DFT-HSE06 run on Cr3Ge (space group Pm-3n), -3% biaxial strain in the (001) plane, other dimensions held (remark: without LO-TO splitting) finished: highest optical phonon frequency at Γ = 393 cm-1
vdW-DF3-opt1 run on tetragonal NbMoCr2C2 (space group P4mm) finished: cell volume per atom = 11.1 Å3/atom
DFT-PBEsol run on rhombohedral Rb3RhF6 (space group R-3) finished: cell volume per atom = 18.6 Å3/atom
DFT-r2SCAN run on Hf3Rh2Cu (space group P4/mmm), on the lattice of Hf3Co2Cu finished: density of electronic states g(E) within roughly 0.2 eV on either side of the Fermi level = 0.737 states/eV per atom
DFT-PBEsol run on Mg4Ag3In (space group P4/mmm) finished: density of electronic states g(E) within roughly 0.2 eV on either side of the Fermi level = 0.267 states/eV per atom
DFT-HSE06 run on orthorhombic germanium monosulfide (space group Pnma), +1.6% [001] uniaxial strain finished: calculated E_gap = 1.68 eV; vs experiment: unstrained GeS (Pnma): band gap = 1.8 eV (300 K)
optB88-vdW run on AlAs (aluminum arsenide), +3% [110] uniaxial strain finished: cell volume per atom = 23.8 Å3/atom; vs experiment: unstrained AlAs (F-43m): volume = 22.67 Å³/atom (diffraction)
MACE-MPA-0 (machine-learned potential) run on rhombohedral PtNi2Si4 (space group R-3m), at a pressure of 9 GPa (remark: without LO-TO splitting) finished: highest optical phonon frequency at Γ = 386 cm-1
DFT-r2SCAN run on cubic boron arsenide (space group F-43m), ε_biax = +1% in the (110) plane finished: D_calc = 5.103 g/cm³, average nearest-neighbour interatomic distance = 2.079 angstrom, smallest first-neighbour distance of arsenic = 2.079 angstrom, longest As bond length in the first coordination shell = 2.091 angstrom, out-of-plane strain ε_⊥ for the (110) orientation = -0.250 %; vs experiment: unstrained BAs (F-43m): density = 5.22 g/cm³
SevenNet-0 (machine-learned potential) run on Nb2In (space group I4/mmm) finished: minimum optical phonon frequency ω_min at the Γ point (imaginary modes negative) = 127.5 cm-1
DFT (LDA) run on In3Ga2Al2As7 (space group I-4m2) finished: cell volume per atom = 24.5 Å3/atom
PET-OMAD-S (machine-learned potential) run on orthorhombic Ca2Rh2Hg (space group Immm) finished: cell volume per atom = 21.0 Å3/atom
DFT-PBEsol run on orthorhombic CsKCaBrI3 (space group Imm2) (remark: doubtful) finished: harmonic average of the effective mass of holes over crystal directions = 1.697 mₑ
DFT-r2SCAN run on tetragonal LaZr2Ga2 (space group I4/mmm) finished: D_calc = 6.442 g/cm³, average nearest-neighbour interatomic distance = 2.829 angstrom, a = 4.348 angstrom, c lattice constant = 12.56 angstrom, ⟨d⟩ from the Zr site to its 8 NNs = 2.971 angstrom
DFT-HSE06 run on Ni8Li3Cu (space group P-3m1) finished: magnetic moment per atom = 0.49 μ_B/atom
DFT (LDA) run on omega-titanium, +1.5% [0001] uniaxial strain finished: minimum optical phonon frequency ω_min at the Γ point (imaginary modes negative) = 121.6 cm-1
r2SCAN+rVV10 run on orthorhombic Y2Ni2Ga (space group Immm), ε_biax = -0.75% in the (001) plane finished: cell volume per atom = 18.0 Å3/atom
optB88-vdW run on orthorhombic BaSrCaF6 (space group Imm2) finished: calculated E_gap = 6.59 eV
DFT-r2SCAN run on monoclinic Cs2Al2Se3S (space group Pm) finished: average high-frequency dielectric constant = 3.248, directionally averaged long-wavelength refractive index = 1.802
r2SCAN+D3(BJ) run on 3R-tungsten disulfide (space group R3m), -1.2% [1-100] uniaxial strain finished: minimum optical phonon frequency ω_min at the Γ point (imaginary modes negative) = 299.9 cm-1, κ_l,avg (300 K) = 134.3 W/(m K), κ_L perpendicular to c at room temperature = 199.9 W/(m K), directionally averaged lattice thermal conductivity at room temperature without isotope scattering = 183.9 W/(m K); vs experiment: unstrained WS2 (P63/mmc): thermal conductivity = 53 W/(m K) (bilayer), thermal conductivity = 124 W/(m K) (in the basal plane, 295 K)
sX-LDA run on trigonal ZrSn2S5Se (space group P3m1) finished: calculated E_gap = 1.13 eV
CHGNet 0.3.0 (machine-learned potential) run on Mo4W5 (space group P-3m1), +1.5% shear strain between [1-100] and [0001] finished: strain energy per atom = 0.520 meV per atom, σ_shear = 0.704 GPa
r2SCAN+SOC run on Ba2SrCa (space group Cmm2) (remark: without LO-TO splitting) finished: highest optical phonon frequency at Γ = 118 cm-1
DD-PBE0 run on trigonal Li2CaSe2 (space group P-3m1) finished: calculated min. direct gap = 4.656 eV
PET-OMat-S (machine-learned potential) run on orthorhombic MgCd3S2Se2 (space group Fmm2) (remark: without LO-TO splitting) finished: highest optical phonon frequency at Γ = 310 cm-1
DFT-PBEsol run on monoclinic Cs3RbPd2Se4 (space group C2) finished: E_f = -0.91 eV per atom
DFT (LDA) run on tetragonal Li2InGaTe4 (space group I-4) finished: electron effective mass m* = 0.20 mₑ
DFT-r2SCAN run on tetragonal Mo2Ru3Al (space group P4/mmm) finished: cell volume per atom = 14.2 Å3/atom
DFT-r2SCAN run on Mg3HfZr2Ni6 (space group Immm) finished: cell volume per atom = 14.9 Å3/atom
DFT-HSE06 run on cubic KZnSb (space group F-43m) finished: E_f = -0.18 eV per atom
HISS run on trigonal InAl3N2As2 (space group P3m1), at a pressure of 10 GPa finished: cell volume per atom = 15.9 Å3/atom
DFT-r2SCAN run on tetragonal Co4Ni5PtCu2 (space group I4/mmm) finished: cell volume per atom = 11.2 Å3/atom